Computed values

| crystal | symmetry | case | expt. | functional | remark | result |
|---|---|---|---|---|---|---|
| α-gallium sesquioxide | - | (0001) facet, t_film = 9.0 Å | Ga2O3 (β): electron affinity 4 eV (bulk) | HSE06@PBE | - | conduction band minimum below the vacuum level 3.45 eV |
| CuV2O6 | P-1 | - | a = 9.168, b = 3.543, c = 6.478 Å (triclinic, crystal structure determination, on the paper's own axes) | GGA-PBEsol | - | lattice parameter along the a axis 3.587 angstrom; cell parameter along the b axis 4.967 angstrom; unit-cell edge length c 6.729 angstrom; calculated density 3.811 g/cm³; average nearest-neighbor distance ⟨dNN⟩ 1.731 angstrom; minimum distance between any two atoms 1.656 angstrom |
| monoclinic CaTl₂Br₄ | #12 | (001) facet, t_film = 15.8 Å | - | r2SCAN+SOC | - | ionisation energy 6.41 eV |
| tetragonal MgLaRhSi₂ | #119 | zinc replacing silicon (Zn_{Si}), 1 in every 10 substituted | - | HSE06 | - | ΔE_sub 1.37 eV |
| monoclinic BaAg₂IrF₈ | #10 | neutral vacant fluorine site (Va_{F}) (2-fold site), calculated in a cell of 36 atoms | - | r2SCAN+D3(BJ)-ATM | - | near-EF spin polarization -55.41 %; net spin magnetic moment per cell 1.997 Bohr magnetons; largest single-site spin moment (m_max) 0.548 Bohr magnetons |
| SrO2 | Immm | - | SrO2 (I4/mmm): formation enthalpy -153.6 kcal/mol (298 K) | PBEsol+D3(BJ) | doubtful: it includes the strain energy of another functional's geometry | formation enthalpy -2.05 eV/atom |
| Zn3SeTe2 | P63mc | (10-10) surface, 3.6 Å film | - | HSE06 | - | average nearest-neighbor distance ⟨dNN⟩ 2.493 angstrom; vertical distance between the film's topmost and bottommost nuclei 2.100 angstrom; minimum distance between any two atoms 2.385 angstrom |
| orthorhombic NbCuSn | #62 | - | - | r2SCAN+D3(BJ)-ATM | - | formation enthalpy -0.07 eV/atom |
| monoclinic K₂S₂O₅ | #11 | (010) facet, t_film = 12.3 Å | - | r2SCAN+rVV10 | - | γ_surf 0.39 J/m2 |
| hexagonal YTlSSe | #186 | (112̄0) facet, t_film = 4.0 Å | - | TM | - | ionisation energy 5.47 eV |
| orthorhombic Y₃GaO | #63 | silicon replacing gallium (Si_{Ga}), 1 in every 6 substituted | - | r²SCAN | - | electronic DOS in a window of about ±0.4 eV centered on the Fermi energy 0.681 states/eV per atom |
| Nb2Rh3Ni3 | Pmmm | neutral Rh-on-Ni antisite (next to 4 Nb, 2 Ni and 6 Rh), 32-atom cell, from the pure elements | - | r²SCAN | - | energy of formation -0.24 eV |
| LiBC4N4 | P-43m | Si substituting for B, 1 in 4 | - | GGA-PBEsol | - | net spin magnetic moment per cell 1 Bohr magnetons; largest single-site spin moment (m_max) 0.051 Bohr magnetons |
| monoclinic Hf₅AlSn₂ | #15 | neutral vacant tin site (Va_{Sn}), calculated in a cell of 32 atoms | - | GGA-PBEsol | - | electronic DOS in a window of about ±0.4 eV centered on the Fermi energy 0.891 states/eV per atom |
| orthorhombic beryllium silicon nitride | - | rhenium replacing silicon (Re_{Si}), 1 in every 8 substituted | - | TASK | - | net spin magnetic moment per cell 1.005 Bohr magnetons; largest single-site spin moment (m_max) 0.847 Bohr magnetons |
| hexagonal Ti₂GeN | #194 | bismuth replacing titanium (Bi_{Ti}), 25% Bi doping | - | PBEsol+DMFT | - | largest persistent d-electron local moment in the paramagnet 0.148 Bohr magnetons; largest instantaneous d-shell magnetic moment 1.560 Bohr magnetons |
| ZnMoF₆ | - | niobium replacing molybdenum (Nb_{Mo}) in a sheet, 1 in every 4 substituted | - | r²SCAN | - | lattice parameter along the a axis 6.334 angstrom; cell parameter along the b axis 7.936 angstrom; thickness between the outermost atoms 2.556 angstrom; average nearest-neighbor distance at the 6-coordinate dopant site 1.906 angstrom; areal strain based on area per atom 0.145 % |
| orthorhombic Ti₂OF₅ | #44 | niobium replacing titanium (Nb_{Ti}), 1 in every 8 substituted | - | HISS | doubtful: the cells may differ in a second way, such as a distortion that only some of them made, so their differences needn't come from the stated change | largest single-site spin moment (m_max) 0.774 Bohr magnetons |
| In2Ga3P2Sb3 | Cm | - | - | vdW-DF3-opt1 | doubtful: it includes the strain energy of another functional's geometry | formation enthalpy -0.15 eV/atom |
| monoclinic MgCrP₂O₇ | #5 | neutral vacant oxygen site (Va_{O}) (site 4 of 4), calculated in a cell of 33 atoms | - | r2SCAN+rVV10 | - | net spin magnetic moment per cell 12 Bohr magnetons; largest single-site spin moment (m_max) 3.347 Bohr magnetons |
| tetragonal V₂Pd₃ | #139 | - | - | HSE06 | - | calculated band gap Eg 0.00 eV |
| tetragonal Li₂MgTiO₄ | #119 | (100) facet, t_film = 8.1 Å | - | MACE-MPA-0 (machine-learned potential) | - | γ_surf 0.53 J/m2 |
| Ba5Hf4S13 | I4/mmm | Pb substituting for Ba (site 2 of 3), 1 in 10 | - | GGA-PBEsol | - | ΔE_sub 4.41 eV |
| trigonal RhCoCu₂Al₆ | #156 | (112̄0) facet, t_film = 8.1 Å | - | vdW-DF3-opt2 | - | work function 4.81 eV |